Calculated properties

Task: estimate the LDA result for GaAl3P4 [Cm, monoclinic].
Answer: theoretical smallest direct gap 1.780 eV

Task: estimate the PBEsol result for ScIn2GaO6 [R3].
Answer: theoretical smallest direct gap 2.340 eV

Q: What does PBEsol give for GaBP2 [P3m1, trigonal]?
A: The theoretical smallest direct gap is 0.999 eV.

Task: estimate the HSE06 result for YScIn2N4 [Pmm2] (+1.6% uniaxial strain along [100], other dimensions held).
Answer: theoretical smallest direct gap 2.314 eV

Task: estimate the PBE+D3(BJ) result for MgI2O6 [P3, trigonal].
Answer: theoretical smallest direct gap 3.462 eV

Task: estimate the HSE06@PBE result for Zr3GeO8 [Pmmm, orthorhombic] (on the lattice of Sn3GeO8).
Answer: theoretical smallest direct gap 3.441 eV

Q: What does GW (G0W0@PBE) give for Ca2H3AsO6 [P-62m, hexagonal]?
A: The theoretical smallest direct gap is 3.052 eV.

Task: estimate the r2SCAN result for α-SnCN2H5I3 [Amm2, orthorhombic] (+3% uniaxial strain along [010]).
Answer: theoretical smallest direct gap 0.959 eV

Q: What does HSE06@PBE give for Cd2SSe [P-4m2]?
A: The theoretical smallest direct gap is 1.633 eV.

Q: What does LDA give for a free-standing 2D crystal of YI3?
A: The theoretical smallest direct gap is 2.807 eV.

Task: estimate the r2SCAN result for CaCdZn2O4 [Amm2, orthorhombic] (+3% biaxial strain in the (010) plane).
Answer: theoretical smallest direct gap 1.057 eV

Q: What does GW (G0W0@PBE) give for CdI2-type SnSe2?
A: The theoretical smallest direct gap is 1.307 eV.
Experimentally, it has a smallest direct gap of 1.97 eV (CdI2 type, single crystal, 77 K, allowed direct transitions, optical absorption edge).

Q: What does LDA (VWN) give for rhombohedral Bi2Se3 [R-3m, rhombohedral] (remark: doubtful: the gap is so narrow that the bands may be crossed or inverted)?
A: The theoretical smallest direct gap is 0.044 eV.
In the lab, it shows a band gap of 0.27 eV (tetradymite, 298 K).

Q: What does LDA give for CsPbI3 [I4/mcm, tetragonal]?
A: The theoretical smallest direct gap is 1.451 eV.

Task: estimate the PBE0@PBE result for a free-standing 2D crystal of SnW3Se6Te2 (remark: doubtful: the step to a band edge, which was taken from another method's bands, may not hold here).
Answer: theoretical smallest direct gap 0.905 eV

Q: What does PBE give for Cu2CdTiTe4 [I-42m, tetragonal] (+1% uniaxial strain along [110], other dimensions held)?
A: The theoretical smallest direct gap is 0.390 eV.

Task: estimate the HSE06@PBE result for zinc-blende AlP.
Answer: theoretical smallest direct gap 3.967 eV
Measurements on AlP (F-43m) find a smallest direct gap of 3.6 eV (298 K).

Task: estimate the HSE06 result for BaCaH4 [Pmn2_1, orthorhombic].
Answer: theoretical smallest direct gap 4.085 eV

Q: What does HSE06@PBE give for GaAlN2 [P3m1, trigonal] (+3% biaxial strain in the (0001) plane)?
A: The theoretical smallest direct gap is 3.730 eV.

Q: What does PBEsol give for half-Heusler TiPtSn [F-43m]?
A: The theoretical smallest direct gap is 1.521 eV.

Task: estimate the PBEsol result for Y2Ga3Al2N7 [R3m, rhombohedral].
Answer: theoretical smallest direct gap 1.272 eV

Task: estimate the HSE06@PBE result for Au2BiAsO8 [C2, monoclinic] (+3% uniaxial strain along [100], other dimensions held).
Answer: theoretical smallest direct gap 2.496 eV

Task: estimate the PBE+U result for Cu4InGa3O8 [P-3m1, trigonal].
Answer: theoretical smallest direct gap 1.810 eV

Task: estimate the WC result for TiO2 [Pnma, orthorhombic].
Answer: theoretical smallest direct gap 3.320 eV
Experimentally, TiO2 (anatase, I41/amd) has a smallest direct gap of 3.5 eV.

Q: What does PBE give for cubic CsPbBr3 [Pm-3m, cubic] (+3.6% shear strain between [110] and [001])?
A: The theoretical smallest direct gap is 1.666 eV.

Task: estimate the HSE06 result for O3-NaCoO2 [R-3m, rhombohedral] (+1.6% uniaxial strain along [1-100]).
Answer: theoretical smallest direct gap 4.160 eV

Task: estimate the PBE+D3 result for NaLiO8Cl2 [Amm2] (+2.4% biaxial strain in the (100) plane, other dimensions held).
Answer: theoretical smallest direct gap 5.506 eV

Task: estimate the mBJ result for high quartz (SiO2).
Answer: theoretical smallest direct gap 8.444 eV
As measured, SiO2 (P42/mnm) has an optical gap of 8.75 eV (single crystal, 290 K, optical absorption threshold).

Q: What does LAK give for Pb2OSe [P-4m2] (on the lattice of Pb2OS) (remark: doubtful: the gap is so narrow that the bands may be crossed or inverted)?
A: The theoretical smallest direct gap is 0.158 eV.

Q: What does HSE06@PBE give for In2Al3P5 [Imm2, orthorhombic]?
A: The theoretical smallest direct gap is 1.942 eV.

Q: What does PBE give for M'-LuTaO4 [P2/c, monoclinic]?
A: The theoretical smallest direct gap is 4.423 eV.

Task: estimate the GW (G0W0@PBEsol) result for InP.
Answer: theoretical smallest direct gap 1.168 eV
When InP (F-43m) is measured, the band gap is 1.34 eV (298 K).